formula	symmetry	case	theory	remark	result	measured
hexagonal silicon dioxide	P6222, No. 180	+0.5% [1-100] uniaxial strain	PBE+D3(BJ)	-	CBM effective mass 0.53 mₑ	SiO2 (amorphous): electron mass = 0.5 m_e (film, tunnelling effective mass, thermally grown thin oxide, Fowler-Nordheim tunnelling)
monoclinic FeTaO2S2	P2/m, No. 10	-	DFT-PBEsol	-	density of states within about 0.4 eV of the Fermi energy 0.550 states/eV per atom; maximum local spin moment 2.510 Bohr magnetons	-
tetragonal zirconium diselenide	P42/nmc, No. 137	-	r2SCAN+D3(BJ)	-	volume 24 Å^3/atom	-
monoclinic La2LuAlO6	C2/m, No. 12	-1.2% [010] uniaxial strain	PBE0@PBE	-	computed minimum direct energy gap 6.936 eV	-
orthorhombic Ba2SrZr3O9	Cmmm, No. 65	-	rigid-ion Morse (force field)	-	K0 181 GPa	-
orthorhombic BaYFe3O7	Cmm2, No. 35	-	DFT (r2SCAN)	-	maximum local spin moment 3.940 Bohr magnetons	-
cubic LiRhZn2	Fm-3m, No. 225	-	DFT-PBEsol	-	density of states within about 0.2 eV of the Fermi energy 0.311 states/eV per atom; ⟨vF⟩ 8.687 10⁵ m/s; GH 40.14 GPa; Young's modulus (Voigt–Reuss–Hill average) 108.2 GPa; elastic stiffness c11 135.2 GPa; elastic stiffness c12 110.8 GPa	-
L12 Pt3Fe	Pm-3m, No. 221	-	PW91	not the ground state	volume 15 Å^3/atom	volume = 14.42 Å³/atom (diffraction)
hexagonal manganese(II) telluride	P63/mmc, No. 194	under 6 GPa pressure	DFT-PBEsol	-	⟨vF⟩ 2.542 10⁵ m/s; maximum local spin moment 3.059 Bohr magnetons	MnTe (NiAs type, P63/mmc) at ambient pressure: ordered moment = 5 μB (for Mn)
tetragonal PTO	-	under 8 GPa pressure	DFT-PBE	-	lowest zone-center optical phonon frequency (negative if imaginary) 64.46 1/cm; average high-frequency dielectric constant 7.629; long-wavelength refractive index n∞ averaged over polarisation directions 2.762	PbTiO3 (P4mm) at ambient pressure: electronic permittivity = 6.25, refractive index = 2.668 (ceramic, at 633 nm, 300 K, ellipsometry)
tetragonal NaMgBi	P4/nmm, No. 129	-	GW (G0W0@PBE)	-	computed energy gap 0.7 eV	-
rhombohedral gallium(III) phosphide	R-3m, No. 166	(0001) biaxial strain, ε = +3.6%	DFT-PBEsol	-	computed minimum direct energy gap 0.721 eV	unstrained GaP (sphalerite, F-43m): smallest direct gap = 2.9 eV
WMo	Cmmm	+1% biaxial strain in the (010) plane	EAM (force field)	-	energy difference ΔE with respect to the unstrained lattice 4.919 meV/atom; average in-plane normal stress (+ tensile, − compressive) 4.879 GPa	-
tetragonal hafnium titanate	I-4m2, No. 119	(110) biaxial strain, ε = +1.5%	DFT-PBE	-	energy difference ΔE with respect to the unstrained lattice 3.266 meV/atom; average in-plane normal stress (+ tensile, − compressive) 2.919 GPa	-
orthorhombic PtMo3Te8	Pmm2, No. 25	(010) biaxial strain, ε = -0.75%	rVV10	-	unit-cell edge length a 3.584 Å; lattice constant b 14.22 Å; lattice constant c 6.277 Å; crystal density 7.806 g/cm³; mean nearest-neighbor separation 2.766 Å; shortest Mo nearest-neighbour distance 2.759 Å	-
monoclinic LaMn2Pt2As6	C2/c, No. 15	-	DFT-PBE	-	maximum local spin moment 2.760 Bohr magnetons	-
hexagonal PdNi2	P63/mmc, No. 194	under 7.5 GPa pressure	DFT-PBEsol	-	relative volume change -3.439 %	-
orthorhombic Sn2Si2CGe3	Amm2, No. 38	uniaxial [010] strain of +1.5%, laterally clamped	DFT-PBEsol	-	density of states within about 0.2 eV of the Fermi energy 0.193 states/eV per atom; energy difference ΔE with respect to the unstrained lattice 1.450 meV/atom; uniaxial stress σ (positive in tension) 1.647 GPa	-
orthorhombic KAlZr2O6	Amm2, No. 38	-	DFT (LDA)	doubtful	hole effective mass (harmonic mean over directions) 2.336 mₑ	-
rhombohedral GdCo9Cd2	R-3m, No. 166	-	PBE+U	-	volume 14 Å^3/atom	-
monoclinic Cu2CoF5	C2/c, No. 15	-	PBE+U	-	unit-cell edge length a 10.62 Å; lattice constant b 5.326 Å; lattice constant c 7.349 Å; angle β between the conventional lattice vectors a and c 108.2 deg	-
tetragonal LiCuIn2Te4	I-4, No. 82	-	DFT (r2SCAN)	-	volume 32 Å^3/atom	-
trigonal Ga4Te2SeS	P3m1, No. 156	P3m1-ordered, unlike-pair fraction 12%	PBE+D3(BJ)	-	relative energy vs. the P3m1 ordering with 25% heteroatomic pairs -0.130 meV/atom	-
cubic PbSn3O4H6	Fm-3m, No. 225	under 12 GPa pressure	DFT (LDA)	-	computed minimum direct energy gap 0.485 eV	-
tetragonal Pb3Zr2Se7	I4/mmm, No. 139	-	DFT-PBE	-	volume 29 Å^3/atom	-
orthorhombic TaMo	Cmmm, No. 65	in the WMo lattice	DFT-PBEsol	-	density of states within about 0.2 eV of the Fermi energy 0.648 states/eV per atom; ⟨vF⟩ 7.141 10⁵ m/s	-
rhombohedral ScGaO3	R3c, No. 161	uniaxial [0001] strain of -3%, laterally clamped	DFT-PBEsol	-	CBM effective mass 0.53 mₑ	-
monoclinic HfZr3Ti2N6	Cm, No. 8	(001) biaxial strain, ε = -0.5%	RPBE	-	density of states within about 0.4 eV of the Fermi energy 0.371 states/eV per atom	-
trigonal HfSi3C2Ge2	P3m1, No. 156	under 15 GPa pressure	DFT-PBEsol	-	volume 13 Å^3/atom	-
monoclinic Sc2In2AlN5	C2/m, No. 12	+1.5% [010] uniaxial strain	DFT-PBEsol	-	hole effective mass (harmonic mean over directions) 0.708 mₑ; energy difference ΔE with respect to the unstrained lattice 2.417 meV/atom; uniaxial stress σ (positive in tension) 4.710 GPa	-
WMoO6	Pmm2	+1.2% biaxial strain in the (001) plane	HSE06@PBE	-	computed energy gap 1.8 eV	-
orthorhombic Zr3GeO8	Immm, No. 71	+2% [010] uniaxial strain	DFT-PBE	-	volume 12 Å^3/atom	unstrained Zr3GeO8 (I-42m): volume = 10.91 Å³/atom (diffraction)